Computed values

r2SCANh predicts that KAu3S2 [P-3m1] has an enthalpy of formation of -0.52 eV/atom.
In experiments on Pt3Al (P4/mbm), the formation enthalpy is -280 kJ/mol (quoted from the de Boer 1988 and Pretorius 1991 compilations). r2SCAN+rVV10 predicts that cubic Pt3Al has an enthalpy of formation of -0.71 eV/atom.
r2SCAN+rVV10 predicts that RaBiO2Br [I41/amd] has an enthalpy of formation of -2.12 eV/atom.
HSE06 gives LiGe [I41/a] an enthalpy of formation of -0.29 eV/atom.
r²SCAN gives InNb2O5 [Cmmm] an enthalpy of formation of -2.37 eV/atom.
r2SCAN+rVV10 gives Hf2NbIn [Fm-3m] an enthalpy of formation of -0.10 eV/atom.
r²SCAN predicts that Ba4PtGa2 [R-3m] has an enthalpy of formation of -0.58 eV/atom.
PBEsol predicts that SrIr2SiP [I4mm] has an enthalpy of formation of -0.87 eV/atom.
r²SCAN predicts that TmPt2B [P6222] has an enthalpy of formation of -1.13 eV/atom.
r2SCAN+rVV10 predicts that CsPd2Se3 [R-3m] has an enthalpy of formation of -0.72 eV/atom.
r²SCAN gives Sr2RhH6 [Fm-3m] an enthalpy of formation of -0.65 eV/atom.
As measured, LiF (Fm-3m) has a formation enthalpy of -147.45 kcal/mol, or -3.197 eV/atom (single crystal, 298.15 K). PBE0 predicts that wurtzite LiF has an enthalpy of formation of -3.07 eV/atom.
r²SCAN predicts that CsRbAu2Cd [Imm2] has an enthalpy of formation of -0.25 eV/atom.
HSE06+D3 gives KPt4Ge [P-6m2] an enthalpy of formation of -0.25 eV/atom.
Experimentally, Ag2PtBr6 (phase not stated) has a formation enthalpy of -398 kJ/mol (single crystal, 298 K). r2SCAN+rVV10 predicts that Ag2PtBr6 [P-3] has an enthalpy of formation of -0.35 eV/atom.
r²SCAN predicts that Th2Co2Sn [Cmmm] has an enthalpy of formation of -0.35 eV/atom.